{"compound": "PtNO2F6", "space_group": "Cmmm", "system": "external pressure of 1.5 GPa", "method": "r2SCAN meta-GGA", "near-Fermi-level density of states (DOS, window half-width ≈ 0.2 eV) [states/eV per atom]": 0.533, "spin polarization around the Fermi energy [%]": -93.95, "max. atomic spin moment ms [μB]": 0.417}
{"compound": "YLuCo4Ge4", "space_group": "Cmmm", "method": "HISS", "longitudinal wave speed cL in a polycrystal [km/s]": 5.775, "transverse acoustic velocity vT in polycrystalline form [km/s]": 3.456, "elastic Debye temperature θD [K]": 461.6}
{"compound": "MgCN2", "space_group": "R-3m", "method": "GW (G0W0@r²SCAN)", "calculated bandgap [eV]": 6.5}
{"compound": "Cd3Mg2S4Te", "space_group": "R3m", "method": "MACE-MPA-0 (machine-learned potential)", "ΔEf [eV atom⁻¹]": -0.8}
{"compound": "PbAgCs2F6", "space_group": "Fm-3m", "method": "SevenNet-l3i5 (machine-learned potential)", "K0 [GPa]": 46}
{"compound": "BiNaSe2", "space_group": "R-3m", "method": "MACE-MPA-0 (machine-learned potential)", "frequency of the lowest Γ-point optical mode (negative values denote imaginary frequencies) [cm^-1]": 71.35}
{"compound": "indium(II) telluride (InTe)", "space_group": "C2/m", "method": "HSE06+D3(BJ)", "average volume per atom [Å3/atom]": 33, "experimental value": "InTe (Fm-3m): volume = 29.22 Å³/atom (diffraction)"}
{"compound": "AuNb2C", "space_group": "R-3m", "system": "(10-10) plane strained biaxially by +1%", "method": "MACE-MPA-0 (machine-learned potential)", "strain energy [meV/atom]": 2.016, "average in-plane normal stress (+ tensile, − compressive) [GPa]": 2.109}